DFT results

* MoWO6 [No. 99], neutral V(O) center (next to 1 W), 32 atoms per supercell: PBEsol max. displacement of host atoms 0.404 Å
* trihafnium tetranitride [No. 227], neutral V(N) center, 28-atom host supercell, N-rich regime: PBE (remark: doubtful: it includes the strain energy of another functional's geometry) formation energy E_f 3.92 eV
* Mg2ZnO3 [No. 71], As(O) center (site 1 of 2), As doping level: 16.7%: WC (remark: doubtful: the moment doesn't fit the electron count, so bands are partly filled on this k-mesh) net spin magnetic moment per cell 0.640 μ_B, largest on-site spin moment 0.398 μ_B
* Sr2InTaO6 [No. 123]: revTPSS computed band gap 0.81 eV; vs experiment: Sr2InTaO6 (P21/c): band gap 3.84 eV (powder, diffuse reflectance)
* wurtzite ZnTe [P63mc], neutral H interstitial, 36-atom cell: PBE+D3 computed largest Eg near the Fermi energy 1.394 eV, computed energy gap between occupied and unoccupied states 0.000 eV; vs experiment: ZnTe (P63mc): band gap 2.3 eV (nanostructure, micro-photoluminescence of single nanowires at room temperature)
* orthorhombic mercury monoxide, neutral Hg(i) center, 32-atom host supercell, Hg-rich regime: rVV10 formation energy E_f 2.28 eV
* Mn2CoNi [No. 123]: PBEsol lattice parameter a 2.853 Å, lattice constant c 5.656 Å, ρ_calc 8.204 g/cm3, mean nearest-neighbor separation 2.457 Å, smallest interatomic separation 2.450 Å
* MoP [P-6m2], Se substituting for P, under -0.8% of biaxial strain in the (0001) plane, 25% Se: PBE (remark: doubtful: the average over energy may be far from the value at the Fermi level itself, and can even change the other way) electronic DOS in a window of about ±0.4 eV centered on the Fermi energy 0.421 states/eV per atom
* Ta3Pb [Pm-3n]: r2SCAN+rVV10 formation energy from the elements 0.21 eV per atom
* wurtzite ZnS [P63mc]: LDA lattice parameter a 3.729 Å, lattice constant c 6.129 Å, ρ_calc 4.383 g/cm3, mean nearest-neighbor separation 2.288 Å, smallest interatomic separation 2.288 Å; vs experiment: a = 3.81, c = 6.26 Å (α, 300 K), density 4.09 g/cm³ (wurtzite 2H, X-ray density)
* Ga4TeSe3 [P2/m], sheet, 2 layers: PBE+D3(BJ) EA 4.17 eV
* CdSe, (110) film, about 13 Å thick, with S for the outermost Se: HSE06@PBE valence band maximum below the vacuum level 6.30 eV
* face-centered cubic palladium(110), 8.2 Å thick: PBEsol mean nearest-neighbor separation 2.675 Å, slab thickness d between the centres of the outermost atoms 6.692 Å, smallest interatomic separation 2.672 Å
* Al2PAs(11-20) [No. 160], 5.9 Å thick: LDA EA 5.35 eV
* L12 Cu3Ag, neutral Cu(Ag) center, 32 atoms per supercell: r²SCAN electronic DOS in a window of about ±0.4 eV centered on the Fermi energy 0.296 states/eV per atom
* NaLi3TiSe4 [No. 215]: PBE ρ_calc 2.837 g/cm3, mean nearest-neighbor separation 2.526 Å, lattice parameter a 6.202 Å, average bond length from Li to its 4 closest atoms 2.602 Å
* MoReS4 [C2/m], sheet, 2 layers: PBE+D3(BJ) energy of cleavage 0.60 J/m2
* Si2CGe [No. 156], neutral Ge(Si) center (4-fold site), 36 atoms per supercell: GFN1-xTB (tight binding) electronic DOS in a window of about ±0.4 eV centered on the Fermi energy 0.084 states/eV per atom
* magnesium monoxide [No. 225]: PBEsol+D3(BJ) V/N 9.2 Å³/atom; vs experiment: volume 9.35 Å³/atom (300 K, diffraction)
* KLaTiO4 [P4/nmm], (100) surface, 7.6 Å film: HSE06 EA 1.15 eV
* GeSi2N4 [No. 122], neutral V(N) center, 28 atoms per supercell: LDA (remark: doubtful: the moment doesn't fit the electron count, so bands are partly filled on this k-mesh) computed largest Eg near the Fermi energy 1.082 eV, computed energy gap between occupied and unoccupied states 0.000 eV
* hafnium(IV) telluride [No. 164]: PBE+D3(BJ) lattice parameter a 3.882 Å, lattice constant c 6.552 Å; vs experiment: a = 3.95, c = 6.69 Å (1T)
* tetragonal zirconium(IV) oxide: PBE lattice parameter a 3.621 Å, lattice constant c 5.283 Å, ρ_calc 5.907 g/cm3, mean nearest-neighbor separation 2.078 Å, smallest interatomic separation 2.078 Å; vs experiment: a = 5.11 Å (tetragonal, face-centred fluorite-type cell), density 6.1 g/cm³ (tetragonal, theoretical density)
* HfPt2S6 [No. 12], isolated sheet, 2 layers thick: PBE+D3(BJ) energy of cleavage 0.45 J/m2
* HfTiN2(110) [No. 123], 6.6 Å thick: PBEsol E_vac − EF 2.50 eV
* Al2SeS [No. 160], isolated sheet, 2 layers thick: PBEsol+D3 (remark: doubtful) EA 4.56 eV
* Hf2ZrS3Se3 [P3m1]: PBE+D3(BJ) c13 8.98 GPa, c33 45.55 GPa, c44 13.07 GPa, Voigt-Reuss-Hill Poisson ratio ν_VRH 0.212
* TiVSi4(001) [No. 13], 11.5 Å thick: rev-vdW-DF2 (remark: doubtful: it includes the strain energy of another functional's geometry) specific surface energy 2.17 J/m2
* B2 CoAl [Pm-3m], Sn substituting for Al, 1 in 16: LAK (remark: doubtful: it includes the strain energy of another functional's geometry) energy of substitution 2.74 eV
* hafnium(IV) selenide [No. 164], ε_biaxial = -1%, strain plane (0001): LDA computed energy gap between occupied and unoccupied states 0.000 eV
* AlBPN [No. 24]: PBEsol0 computed band gap 1.97 eV
* In2GaAs3(100) [No. 119], 4.2 Å thick: PBEsol valence band maximum below the vacuum level 5.08 eV